Calculated properties

Compound & Symmetry & measured & Functional & Volume [Å³ per atom] \\
\hline
MgScInSe4 & #74 & - & r2SCAN+rVV10 & 25.2 \\
CoAl2O4 spinel & - & - & r2SCAN+U & 9.5 \\
Zr6CuSi8S4 & #63 & - & r²SCAN & 16.7 \\
LaCuSi & #194 & volume = 21.41 Å³/atom (diffraction) & r²SCAN & 21.5 \\
ordered W0.5Mo0.5S2 & #187 & - & r²SCAN & 19.0 \\
MgIrSi & #62 & - & r²SCAN & 15.4 \\
BaUO4 & Pbcm & - & r2SCAN+rVV10 & 16.0 \\
Sb9Te & #166 & - & r2SCAN+D4 & 30.2 \\
Bi2Sb2SiO8 & #54 & - & r²SCAN & 15.4 \\
NaCdInI2Br2 & #62 & - & r²SCAN & 39.8 \\
HfSnS3 & #148 & HfSnS3 (Pnma): volume = 23.42 Å³/atom (diffraction) & HSE06+D3 & 23.4 \\
Ba3In2O6 & #167 & Ba3In2O6 (I4/mmm): volume = 17.33 Å³/atom (diffraction) & HSE & 16.6 \\
ZnAl4SiAs6 & I-42d & - & HSEsol & 22.0 \\
CuAl3PN5 & #20 & - & r²SCAN & 10.0 \\
CaSnTe2 & #166 & - & r2SCAN+rVV10 & 32.4 \\
Ti9O17 & #12 & Ti9O17 (P-1): volume = 10.45 Å³/atom (diffraction) & r²SCAN & 11.4 \\
TiMoC2 & R-3m & - & r²SCAN & 10.2 \\
KSb4I12Br7Cl24 & #1 & - & rev-vdW-DF2 & 33.2 \\
ThNbGe & #129 & - & r²SCAN & 22.8 \\
TlAg16Ga7B8O32 & #1 & - & r2SCANh & 11.3 \\
CuAl3O6 & #2 & - & r²SCAN & 8.8 \\
ZnInAlSnN4 & Pc & - & r2SCAN+rVV10 & 13.0 \\
ScInAl2O6 & #11 & - & r²SCAN & 11.5 \\
Y2TaSnC2 & #194 & - & r²SCAN & 17.5 \\